Calculated properties

| crystal | symmetry | functional | atomic volume [Å³/atom] | experimental value |
|---|---|---|---|---|
| AuBi2 | P-3m1, trigonal | r²SCAN+rVV10 | 27.9 | - |
| PaSn4 | P4/mmm | r2SCAN meta-GGA | 25.9 | - |
| AgNiCoO4 | P21, monoclinic | r2SCAN meta-GGA | 11.5 | - |
| WRuB4 | P-6m2, hexagonal | r2SCAN meta-GGA | 9.2 | - |
| TmOs2 | P63/mmc, hexagonal | r2SCAN meta-GGA | 17.4 | - |
| V2Mo2O11 | C2, monoclinic | r²SCAN+U | 14.5 | - |
| BaSrTh2V4O12 | Pm | r²SCAN+U | 12.3 | - |
| Ba6Sr4Mg2Ga2OsTa2W3O30 | P3m1 | r²SCAN+U | 13.2 | - |
| BiV3O9 | C2221 | r2SCAN meta-GGA | 15.3 | - |
| BiMnPtO5 | Pbam | r2SCAN meta-GGA | 12.3 | - |
| Ga2Al4Sb3As3 | C2, monoclinic | r²SCAN+rVV10 | 25.6 | - |
| Li2Si2O5 | Imm2, orthorhombic | r2SCAN meta-GGA | 10.6 | Li2Si2O5 (Ccc2): volume = 11.23 Å³/atom (293 K, diffraction) |
| Rb2HgGe | Cmcm, orthorhombic | r²SCAN+rVV10 | 36.0 | - |
| CuZn10Mn13Te24 | C222, orthorhombic | r²SCAN+rVV10 | 29.4 | - |
| Ba8Al16O31 | P312 | r2SCAN meta-GGA | 15.1 | - |
| RhCuAl3 | P3m1, trigonal | r2SCAN meta-GGA | 15.0 | - |
| NiAs-type ScTe | P63/mmc | r²SCAN+rVV10 | 25.3 | - |
| Si6BAs | R3m, rhombohedral | r2SCAN meta-GGA | 18.4 | - |
| ordered As2Te1.5S1.5 | P1, triclinic | r²SCAN+rVV10 | 27.6 | - |
| Li10ZnP4 | P-43m, cubic | r2SCAN meta-GGA | 13.6 | - |
| BaSnP2S6 | P21, monoclinic | r2SCAN meta-GGA | 25.5 | - |
| CsAuSi2Cl6 | Pa-3, cubic | r2SCAN meta-GGA | 30.2 | - |
| Nd2NiPdO5 | P41, tetragonal | r2SCAN meta-GGA | 13.0 | - |
| V4CAs3 | P63/mmc | DFT (PBEsol) | 13.0 | - |
| Sr2NiO4 | Fd-3m, cubic | r2SCAN meta-GGA | 15.2 | - |
| Cu4SiPS4 | I-4, tetragonal | r2SCAN meta-GGA | 17.4 | - |
| pyrite-type PtN2 | - | HSE06 hybrid DFT | 9.1 | - |
| Tl2BiSc5Te10 | C2/m, monoclinic | HSE06 hybrid DFT | 33.2 | - |
| AuGe4P3 | P-43m | r²SCAN+rVV10 | 22.2 | - |
| ordered In2Te3.5Se1.5 | Pm, monoclinic | r²SCAN+rVV10 | 32.2 | - |
| SiSF8 | R3m, rhombohedral | HSE06+D3 | 15.3 | - |
| Rb3Au3Zn4 | P-3m1, trigonal | r2SCAN meta-GGA | 29.6 | - |